Crystal & Space group & Theory & Remark & E$_f$ [eV atom⁻¹] & lab value \\
\hline
Al$_3$Ga$_4$InP$_6$Sb$_2$ & Pm, no. 6 & DFT-PBEsol & - & -0.31 & - \\
Ag$_2$AsSe$_3$ & Imm2, no. 44 & r2SCAN+SOC & doubtful: it includes the strain energy of another functional's geometry & -0.11 & - \\
Hf$_4$N$_5$Ti & I4/m, no. 87 & DFT-r2SCAN & - & -1.88 & - \\
Mn$_2$NiReSi$_4$Y$_2$ & I$\bar{4}$, no. 82 & DFT-r2SCAN & - & -0.68 & - \\
P$_3$SbY$_4$ & Cmmm, no. 65 & MS-B86bl & doubtful: it includes the strain energy of another functional's geometry & -1.55 & - \\
Mo$_5$TaW$_2$ & P4$_2$/mmc, no. 131 & DFT-HSE06 & doubtful: it includes the strain energy of another functional's geometry & -0.08 & - \\
As$_2$BaPt$_2$ & I4/mmm, no. 139 & r2SCAN+SOC & doubtful: it includes the strain energy of another functional's geometry & -0.84 & - \\
Fe$_3$MnNi$_8$Pt$_4$ & Pmm2, no. 25 & MACE-MPA-0 (machine-learned potential) & - & -0.17 & - \\
CrI$_6$TlV & P312, no. 149 & DFT-PBEsol & - & -0.63 & - \\
Li$_7$NaO$_8$ & Imm2, no. 44 & SCAN+rVV10 & doubtful: it includes the strain energy of another functional's geometry & -1.54 & - \\
Al$_{12}$NbTaTi$_2$ & P4/mmm, no. 123 & DFT-r2SCAN & - & -0.43 & - \\
LaTlSSe & R3m & rMS-RPBEl & doubtful: it includes the strain energy of another functional's geometry & -1.47 & - \\
BaCdSe$_4$Ti & P2$_1$/m, no. 11 & DFT-PBEsol & - & -1.12 & - \\
Mn2Fe4GeGa & Amm2 & DFT-r2SCAN & doubtful: it includes the strain energy of another functional's geometry & 0.01 & - \\
AsAu$_5$Ba$_2$Sb$_2$ & P$\bar{4}$m2, no. 115 & DFT-PBEsol & - & -0.48 & - \\
CSi$_2$Sn & Ama2, no. 40 & r2SCAN-L & - & 0.49 & - \\
TiPdNiGa & F-43m & SevenNet-0 (machine-learned potential) & - & -0.61 & - \\
Ta2ZnCl6 & C2/m & r2SCAN+D3(BJ) & - & -1.20 & - \\
TlCrO2Cl2 & Pmm2 & vdW-DF2 & - & -1.29 & - \\
Pt8CoAuZn6 & Cmmm & DFT-r2SCAN & - & -0.46 & - \\
Pd$_5$Se & C2/m, no. 12 & WC & doubtful: it includes the strain energy of another functional's geometry & -0.10 & - \\
K$_2$MgS$_4$Sn & I$\bar{4}$2m, no. 121 & r2SCAN+rVV10 & - & -1.30 & - \\
B2 IrSc & Pm$\bar{3}$m, no. 221 & r2SCAN+rVV10 & - & -1.11 & formation enthalpy -180 kJ/mol (give or take 0.031, by direct synthesis calorimetry) \\
CoPTe & P2$_1$/c, no. 14 & WC & doubtful: it includes the strain energy of another functional's geometry & -0.42 & - \\
As$_2$HfS$_2$Zr & Imm2, no. 44 & DFT-HSE06 & doubtful: it includes the strain energy of another functional's geometry & -1.37 & - \\
O$_{12}$TaY$_6$ & R$\bar{3}$, no. 148 & TPSS & doubtful: it includes the strain energy of another functional's geometry & -3.45 & - \\
Pb3Zn2Sn3S8 & Cm & DFT-r2SCAN & doubtful: it includes the strain energy of another functional's geometry & -0.58 & - \\
Ir$_2$Pt & Cmcm, no. 63 & DFT-PBEsol & - & 0.07 & - \\
AsO$_6$SbSr$_2$ & C2/m, no. 12 & PBEsol+D3 & doubtful: it includes the strain energy of another functional's geometry & -2.13 & - \\
Fe$_6$MgP$_4$ & P$\bar{6}$m2, no. 187 & DFT-r2SCAN & - & -0.29 & - \\
AgRuScZr & P4mm, no. 99 & DFT-r2SCAN & - & -0.44 & - \\
Al6As5N & P31m & DFT (LDA) & doubtful: it includes the strain energy of another functional's geometry & -0.61 & - \\